First-principles data

crystal  symmetry  case  functional  result  lab value
Hg$_{4}$Te$_{3}$S  P-43m, cubic  -  Stillinger-Weber (force field)  S-wave velocity of the polycrystalline material 1.405 km/s; elastic Debye temperature θ$_{D}$ 149.1 K  -
Ge$_{2}$SiC  P-4m2, tetragonal  uniaxially strained by -1% along [001]  PBEsol  cell volume per atom 16.2 Å³ per atom  -
hcp Mg  P63/mmc  -  PBE  lowest Γ-point phonon frequency excluding acoustic modes (imaginary reported as negative) 162.7 cm⁻¹  -
zirconium vanadium carbide ZrV$_{2}$C$_{3}$  I4/mmm, tetragonal  -  PET-OMat-S (machine-learned potential)  bulk modulus B$_{0}$ 240 GPa  -
intermetallic TiGa$_{3}$  P4/mmm, tetragonal  -  PBE  density of states N(E) averaged over approximately E$_{F}$ ± 0.2 eV 0.673 states/eV per atom; average Fermi velocity 4.454 10⁵ m/s  -
indium aluminum antimonide InAl$_{2}$Sb$_{3}$  I-4m2, tetragonal  -  PBE0@PBE  computed band gap 2.06 eV  -
hexagonal close-packed zinc  -  under an applied pressure of 20 GPa  PBEsol  ρ$_{ab}$ (phonon-limited, 300 K) 4.685 uOhm cm; e-ph resistivity at 300 K (I ∥ c) 3.718 uOhm cm; λ$_{e}$-ph 0.219; mean free path of electrons at 300 K 29.56 nm  Zn (P63/mmc) at ambient pressure: resistivity = 5.8 μΩ cm (single crystal, in the basal plane, 273 K), resistivity = 6 μΩ cm (along c, heading says room temperature, text says near 0 C), electron–phonon coupling constant = 0.38 (by McMillan's formula, from measured Tc with mu* = 0.13)
rock salt titanium mononitride  Fm-3m, cubic  -  PBEsol  cell volume per atom 9.3 Å³ per atom  volume = 9.49 Å³/atom (diffraction)
mercury zinc sulfide HgZn$_{2}$S$_{3}$  P3m1, trigonal  -  PET-OMAD-S (machine-learned potential)  stiffness matrix element C44 23.57 GPa; Poisson's ratio (Voigt–Reuss–Hill average) 0.331; polycrystalline P-wave velocity 4.282 km/s; S-wave velocity of the polycrystalline material 2.150 km/s; elastic Debye temperature θ$_{D}$ 259.9 K  -
barium aluminum germanide BaAlGe  P-6m2, hexagonal  -  PBEsol  bulk modulus B$_{0}$ 48 GPa  -
omega-phase titanium  -  -  SevenNet-l3i5 (machine-learned potential)  cell volume per atom 17.0 Å³ per atom  Ti (P63/mmc): volume = 17.64 Å³/atom (diffraction)
beta′-AgCd  -  uniaxially strained by -2.4% along [111]  LDA  density of states N(E) averaged over approximately E$_{F}$ ± 0.2 eV 0.248 states/eV per atom; average Fermi velocity 15.49 10⁵ m/s; direction-averaged Drude plasma frequency 9.497 eV; ħω_p,ab 9.465 eV; intraband plasma frequency ω$_{p}$ (E ∥ c) 9.562 eV; ⟨ρλ⟩ (orientational average) 8.737 10⁻¹⁶ Ω m²  -